Computed values

Formula & Symmetry & System & Functional & Remark & Result & measured \\
\hline
AlGaO₃ & Cm & under biaxial strain of -3% in the (010) plane & DFT-PBE & - & total energy per atom referenced to zero strain 23.13 meV atom⁻¹; half-trace of the in-plane stress tensor (compression negative) -11.98 GPa & - \\
TiHfPb₂O₆ & P4mm & - & DFT-PBEsol & - & Debye temperature derived from elastic moduli 337.5 K & - \\
Al₂Ru & I4/mmm & (001) in-plane biaxial strain of +1%, no out-of-plane cell relaxation & optB88-vdW & - & lowest ω_opt(Γ) (< 0 if imaginary) 225.2 1/cm & - \\
Al₂NP & P3m1 & - & MACE-MPA-0 (machine-learned potential) & - & VRH shear modulus G 54.37 GPa; E_VRH 141.4 GPa; stiffness matrix element C11 175.1 GPa; stiffness matrix element C12 84.06 GPa; stiffness matrix element C13 74.48 GPa; stiffness matrix element C33 255.9 GPa & - \\
gallium selenide & Fm3̄m & - & rVV10 & - & electronic density of states near the Fermi level (within about 0.2 eV) 0.408 states/eV per atom; mean magnitude of the group velocity on the Fermi surface 9.941 10⁵ m/s & - \\
Hf3SnO8 & P-4m2 & - & GW (G0W0@PBE) & - & calculated E_gap 4.00 eV & - \\
W2Ge3C5 & I-4m2 & - & DFT-r2SCAN & - & electronic density of states near the Fermi level (within about 0.2 eV) 0.332 states/eV per atom & - \\
Sr₃GeS & P3m1 & - & DFT-PBEsol & - & volume per atom 34.0 Å³ per atom & - \\
MoTiHf₂C₄ & C2/m & -0.5% uniaxial deformation along [010] & DFT-r2SCAN & - & electronic density of states near the Fermi level (within about 0.2 eV) 0.334 states/eV per atom; total energy per atom referenced to zero strain 0.446 meV atom⁻¹; applied uniaxial stress (σ > 0 for tension) -2.443 GPa & - \\
tin & R3̄m & - & DFT-PBE & - & electronic density of states near the Fermi level (within about 0.2 eV) 0.552 states/eV per atom & - \\
NiPd₂PtSi₄ & Pm & (001) in-plane biaxial strain of -2.4%, no out-of-plane cell relaxation & DFT-PBE & - & average nearest-neighbor distance 2.370 Å; distance from silicon to the closest atom in its first coordination shell 2.331 Å; maximum first-shell bond length around silicon 2.790 Å & - \\
MoAuLiCl₆ & R3 & - & DFT (LDA) & - & electronic density of states near the Fermi level (within about 0.2 eV) 0.545 states/eV per atom; degree of spin polarisation around EF 99.83 %; maximum spin magnetic moment on a single atom 1.507 Bohr magnetons & - \\
wurtzite indium nitride & - & - & PBE0 & - & calculated smallest direct gap 1.057 eV & band gap 0.7 eV (approximate) \\
Ga₃AlN₂P₂ & P3m1 & under biaxial strain of +0.8% in the (0001) plane & DFT-PBEsol & - & perpendicular strain ε⊥ along the (0001) normal -0.391 % & - \\
gamma-indium monoselenide & R3m & - & PBE+D3(BJ) & without LO-TO splitting & highest Γ-point phonon frequency 223 1/cm & highest zone-centre phonon 227 cm⁻¹ (gamma (layered), Raman) \\
NiAgCo & P3m1 & -1.5% uniaxial deformation along [0001] & EAM (force field) & - & total energy per atom referenced to zero strain 1.623 meV atom⁻¹; applied uniaxial stress (σ > 0 for tension) -2.606 GPa & - \\
Zn₄MgSe₃Te₂ & R3m & - & PET-OMat-S (machine-learned potential) & without LO-TO splitting & highest Γ-point phonon frequency 274 1/cm & - \\
silver selenide & Cmcm & input structure: Cmcm, No. 63 & DFT (LDA) & - & lattice constant a 4.502 Å; b-axis lattice constant 7.797 Å; c-axis lattice parameter 7.101 Å; density 7.853 g/cc; average nearest-neighbor distance 2.516 Å; smallest separation between any silver atom and another atom 2.482 Å & Ag2Se (P212121): density 8.19 g/cm³ \\
AlMo₄Se₈ & F4̄3m & - & DFT-PBEsol & - & net magnetization 0.06 μB/atom & - \\
TiZrN₂ & R3̄m & -1.2% uniaxial deformation along [112̄0] & DFT-PBE & - & electronic density of states near the Fermi level (within about 0.2 eV) 0.405 states/eV per atom; total energy per atom referenced to zero strain 1.823 meV atom⁻¹; applied uniaxial stress (σ > 0 for tension) -4.457 GPa & - \\
NbTaCu₆Se₈ & P4̄2m & - & PET-OMAD-S (machine-learned potential) & - & bulk modulus B0 36 GPa & - \\
SnTiBa₂O₆ & Pmm2 & under biaxial strain of +1% in the (010) plane & PET-OMat-S (machine-learned potential) & - & total energy per atom referenced to zero strain 1.884 meV atom⁻¹; half-trace of the in-plane stress tensor (compression negative) 2.104 GPa & - \\
ZrSc3N4 & Pm-3m & - & DFT-PBEsol & - & heat of formation -2.09 eV per atom & - \\
HfZr2O6 & P-3m1 & at 4 GPa & DFT-PBE & - & lattice constant a 3.592 Å; c-axis lattice parameter 8.802 Å; density 7.713 g/cc; average nearest-neighbor distance 2.196 Å; distance from zirconium to the closest atom in its first coordination shell 2.201 Å; maximum first-shell bond length around zirconium 2.209 Å & - \\